DFT results

1. cubic MgNbRh$_{2}$ [No. 225]: DFT-r2SCAN (remark: doubtful) elastic constant C44 78.56 GPa
2. Sr4Ir4Ga2SnGe [I4mm]: PET-OMAD-S (machine-learned potential) elastic constant C44 29.33 GPa, Poisson's ratio (Hill average) 0.211, longitudinal speed of sound in a polycrystal 3.397 km/s, transverse speed of sound in a polycrystal 2.055 km/s, elastic Debye temperature 236.9 K
3. LaFeIrSi2 [I-4m2]: MACE-MPA-0 (machine-learned potential) elastic constant C44 83.72 GPa, Poisson's ratio (Hill average) 0.249, longitudinal speed of sound in a polycrystal 5.269 km/s, transverse speed of sound in a polycrystal 3.047 km/s, elastic Debye temperature 391.3 K
4. Nb2VC [P63/mmc]: SevenNet-l3i5 (machine-learned potential) elastic constant C44 38.08 GPa, Poisson's ratio (Hill average) 0.373, longitudinal speed of sound in a polycrystal 5.744 km/s, transverse speed of sound in a polycrystal 2.588 km/s, elastic Debye temperature 357.5 K
5. tetragonal Fe$_{2}$CoAlC [No. 123]: DFT (LDA) (remark: doubtful) elastic constant C44 132.4 GPa, Poisson's ratio (Hill average) 0.250, longitudinal speed of sound in a polycrystal 8.264 km/s, transverse speed of sound in a polycrystal 4.769 km/s, elastic Debye temperature 738.0 K
6. rhombohedral BaPdMnGa [No. 160]: SevenNet-0 (machine-learned potential) elastic constant C44 10.09 GPa, Poisson's ratio (Hill average) 0.344
7. tetragonal LaZr$_{2}$Pd$_{2}$ [No. 139]: PET-OMat-S (machine-learned potential) elastic constant C44 23.69 GPa, Poisson's ratio (Hill average) 0.351, longitudinal speed of sound in a polycrystal 4.184 km/s, transverse speed of sound in a polycrystal 2.002 km/s, elastic Debye temperature 232.9 K
8. tetragonal Pd$_{4}$Cu$_{5}$ [No. 139]: MACE-MPA-0 (machine-learned potential) elastic constant C44 85.00 GPa, Poisson's ratio (Hill average) 0.350, longitudinal speed of sound in a polycrystal 4.561 km/s, transverse speed of sound in a polycrystal 2.192 km/s, elastic Debye temperature 306.9 K
9. hexagonal Ti$_{4}$InGeN$_{2}$ [No. 187]: PET-MAD-S 1.6 (machine-learned potential) elastic constant C44 114.7 GPa, Poisson's ratio (Hill average) 0.232, longitudinal speed of sound in a polycrystal 6.583 km/s, transverse speed of sound in a polycrystal 3.888 km/s, elastic Debye temperature 537.5 K
10. wurtzite HgTe [P63mc]: Stillinger-Weber (force field) elastic constant C44 13.02 GPa, Poisson's ratio (Hill average) 0.347, longitudinal speed of sound in a polycrystal 2.759 km/s, transverse speed of sound in a polycrystal 1.336 km/s, elastic Debye temperature 138.4 K [experimental value: HgTe (F-43m): Poisson's ratio 0.35 (290 K, Hill average from single-crystal stiffnesses), longitudinal speed of sound 2.76 km/s (298 K), Debye temperature 141 K (from elastic constants, from ultrasonic elastic constants)]
11. tetragonal ordered Sn$_{0.5}$Si$_{6.5}$Pb [No. 111]: DFT-r2SCAN elastic constant C44 62.63 GPa, Poisson's ratio (Hill average) 0.228, longitudinal speed of sound in a polycrystal 6.031 km/s, transverse speed of sound in a polycrystal 3.579 km/s, elastic Debye temperature 415.4 K
12. B1 tantalum carbide: WC elastic constant C44 183.4 GPa, Poisson's ratio (Hill average) 0.227, longitudinal speed of sound in a polycrystal 6.687 km/s, transverse speed of sound in a polycrystal 3.974 km/s, elastic Debye temperature 589.1 K [experimental value: C44 153 GPa (B1, single crystal, ultrasonics), Poisson's ratio 0.25, Debye temperature 572 K (NaCl type, from elastic constants)]
13. hexagonal ordered GaSb$_{0.25}$As$_{0.75}$ [No. 186]: GFN1-xTB (tight binding) elastic constant C44 21.90 GPa, Poisson's ratio (Hill average) 0.293, Vickers hardness (empirical estimate) 4.111 GPa, longitudinal speed of sound in a polycrystal 4.253 km/s, transverse speed of sound in a polycrystal 2.302 km/s, elastic Debye temperature 260.6 K
14. tetragonal BaPtPb$_{3}$ [No. 107]: DFT-r2SCAN elastic constant C44 14.98 GPa, Poisson's ratio (Hill average) 0.365, longitudinal speed of sound in a polycrystal 2.707 km/s, transverse speed of sound in a polycrystal 1.248 km/s, elastic Debye temperature 134.7 K
15. trigonal Cd$_{5}$HgS$_{5}$Te [No. 156]: DFT-r2SCAN elastic constant C44 12.90 GPa, Poisson's ratio (Hill average) 0.374, longitudinal speed of sound in a polycrystal 3.757 km/s, transverse speed of sound in a polycrystal 1.683 km/s, elastic Debye temperature 188.5 K
16. hexagonal Mo$_{3}$Co$_{2}$Cu$_{3}$ [No. 189]: MACE-MPA-0 (machine-learned potential) elastic constant C44 57.20 GPa, Poisson's ratio (Hill average) 0.364, longitudinal speed of sound in a polycrystal 5.009 km/s, transverse speed of sound in a polycrystal 2.317 km/s, elastic Debye temperature 328.5 K
17. hexagonal Lu$_{5}$Sb$_{3}$S [No. 193]: PET-OMAD-S (machine-learned potential) elastic constant C44 29.68 GPa, Poisson's ratio (Hill average) 0.280, longitudinal speed of sound in a polycrystal 3.399 km/s, transverse speed of sound in a polycrystal 1.878 km/s, elastic Debye temperature 219.2 K
18. tetragonal CaPt$_{3}$B [No. 99]: PET-OMat-S (machine-learned potential) elastic constant C44 23.80 GPa, Poisson's ratio (Hill average) 0.377, longitudinal speed of sound in a polycrystal 3.999 km/s, transverse speed of sound in a polycrystal 1.775 km/s, elastic Debye temperature 236.3 K
19. tetragonal YSc$_{2}$InP [No. 123]: SevenNet-0 (machine-learned potential) elastic constant C44 6.67 GPa, Poisson's ratio (Hill average) 0.364
20. Pd6AuCu [P4/mmm]: MACE-MPA-0 (machine-learned potential) elastic constant C44 73.56 GPa, Poisson's ratio (Hill average) 0.355, longitudinal speed of sound in a polycrystal 4.208 km/s, transverse speed of sound in a polycrystal 1.997 km/s, elastic Debye temperature 269.1 K
21. Al5P2AsSb2 [R3m], R3m order with 21% unlike pairs: PET-MAD-S 1.6 (machine-learned potential) elastic constant C44 32.55 GPa, highest zone-centre vibration of the computed cell 448.8 cm⁻¹, energy relative to the R3m order with 29% unlike pairs -1.055 meV/atom, Poisson's ratio (Hill average) 0.263, Vickers hardness (empirical estimate) 5.416 GPa, longitudinal speed of sound in a polycrystal 5.637 km/s
22. ScMnC2 [P4/nmm]: DFT-HSE06 (remark: doubtful) elastic constant C44 3.52 GPa, Poisson's ratio (Hill average) 0.349, longitudinal speed of sound in a polycrystal 5.948 km/s, transverse speed of sound in a polycrystal 2.867 km/s, elastic Debye temperature 427.8 K
23. rhombohedral SrAg$_{3}$ [No. 166]: PET-OMat-S (machine-learned potential) elastic constant C44 12.99 GPa, Poisson's ratio (Hill average) 0.316, longitudinal speed of sound in a polycrystal 2.914 km/s, transverse speed of sound in a polycrystal 1.512 km/s, elastic Debye temperature 171.0 K
24. tetragonal VPt$_{5}$ [No. 123]: PET-OMat-S (machine-learned potential) elastic constant C44 75.34 GPa, Poisson's ratio (Hill average) 0.355, longitudinal speed of sound in a polycrystal 4.191 km/s, transverse speed of sound in a polycrystal 1.984 km/s, elastic Debye temperature 268.5 K
25. tetragonal Sr$_{5}$Ag [No. 123]: PET-MAD-S 1.6 (machine-learned potential) elastic constant C44 10.98 GPa, Poisson's ratio (Hill average) 0.217, longitudinal speed of sound in a polycrystal 2.901 km/s, transverse speed of sound in a polycrystal 1.744 km/s, elastic Debye temperature 159.8 K
26. rhombohedral Ta$_{2}$Au$_{2}$C [No. 166]: MACE-MPA-0 (machine-learned potential) elastic constant C44 35.19 GPa, Poisson's ratio (Hill average) 0.354, longitudinal speed of sound in a polycrystal 3.614 km/s, transverse speed of sound in a polycrystal 1.719 km/s, elastic Debye temperature 230.5 K
27. hexagonal Fe$_{2}$BC [No. 187]: SevenNet-l3i5 (machine-learned potential) elastic constant C44 221.5 GPa, Poisson's ratio (Hill average) 0.273, longitudinal speed of sound in a polycrystal 9.258 km/s, transverse speed of sound in a polycrystal 5.174 km/s, elastic Debye temperature 853.0 K
28. tetragonal CaCo$_{2}$Ga$_{2}$ [No. 139], cell parameters taken from CaCo$_{2}$Si$_{2}$: PET-OMat-S (machine-learned potential) elastic constant C44 41.36 GPa, Poisson's ratio (Hill average) 0.385, longitudinal speed of sound in a polycrystal 5.291 km/s, transverse speed of sound in a polycrystal 2.287 km/s, elastic Debye temperature 311.6 K
29. hexagonal Fe$_{6}$InSi [No. 187]: PET-OMat-S (machine-learned potential) elastic constant C44 41.38 GPa, Poisson's ratio (Hill average) 0.328, longitudinal speed of sound in a polycrystal 5.033 km/s, transverse speed of sound in a polycrystal 2.544 km/s, elastic Debye temperature 364.8 K
30. rhombohedral Al$_{7}$P$_{2}$BiSb$_{4}$ [No. 160]: PET-OMat-S (machine-learned potential) elastic constant C44 25.97 GPa, Poisson's ratio (Hill average) 0.266, longitudinal speed of sound in a polycrystal 4.749 km/s, transverse speed of sound in a polycrystal 2.681 km/s, elastic Debye temperature 293.1 K
31. tetragonal BaYbCu$_{2}$Se$_{2}$F$_{2}$ [No. 99]: SevenNet-l3i5 (machine-learned potential) elastic constant C44 19.44 GPa, Poisson's ratio (Hill average) 0.322, longitudinal speed of sound in a polycrystal 3.491 km/s, transverse speed of sound in a polycrystal 1.791 km/s, elastic Debye temperature 225.2 K
32. MnMo3Ga4 [P4/mmm]: PET-OMat-S (machine-learned potential) (remark: not the ground state) elastic constant C44 46.47 GPa, Poisson's ratio (Hill average) 0.362